Calculated properties

| Crystal | Space group | Case | Theory | Remark | Result | observed |
|---|---|---|---|---|---|---|
| LiLaTe₂ | P3m1 | - | PBEsol | without LO-TO splitting | highest-frequency Γ mode without LO–TO splitting 317 cm-1 | - |
| Cs₂Mg₂CuAgSe₄ | C2/m | - | PET-OMat-S (machine-learned potential) | - | bulk modulus K 17 GPa | - |
| orthorhombic lanthanum indium oxide | Pnma | - | PBEsol | - | volume 13.9 Å3/atom | volume = 13.97 Å³/atom (295 K, diffraction) |
| CdRhPdZn | F4̄3m | - | HSE06 | without LO-TO splitting | highest-frequency Γ mode without LO–TO splitting 195 cm-1 | - |
| AlSc₃Ru₂ | P4/mmm | - | vdW-DF2 | - | mean density of states in a window of roughly ±0.2 eV centred on EF 0.559 states/eV per atom | - |
| ZrSi (zirconium monosilicide) | F4̄3m | - | HSE06 | doubtful: it includes the strain energy of another functional's geometry | relative total energy (Cmcm phase taken as zero) 1429 meV per atom | - |
| Sr₂Pt₃Ge | R3̄m | - | PBEsol+SOC | - | mean density of states in a window of roughly ±0.2 eV centred on EF 0.502 states/eV per atom | - |
| Mg₃Cu₂In | P4/mmm | +1.5% biaxial strain in the (001) plane | HSE06 | - | volume 18.4 Å3/atom | - |
| La₂SbSe | R3̄m | - | OFR2 | - | ΔHf -1.80 eV per atom | - |
| L10 ZnPt | - | on the lattice of MnPt | r2SCAN | - | mean NN distance 2.717 Å; ⟨d⟩ from the Zn site to its 12 NNs 2.758 Å | - |
| Ag₂CuZn | P4mm | on the lattice of Ir2CuZn | r2SCAN+rVV10 | doubtful | ⟨vF⟩ 11.13 10⁵ m/s | - |
| SrCu₂O₂ | I4₁/amd | -2% uniaxial strain along [001] | r2SCAN+D4 | - | volume 14.4 Å3/atom | - |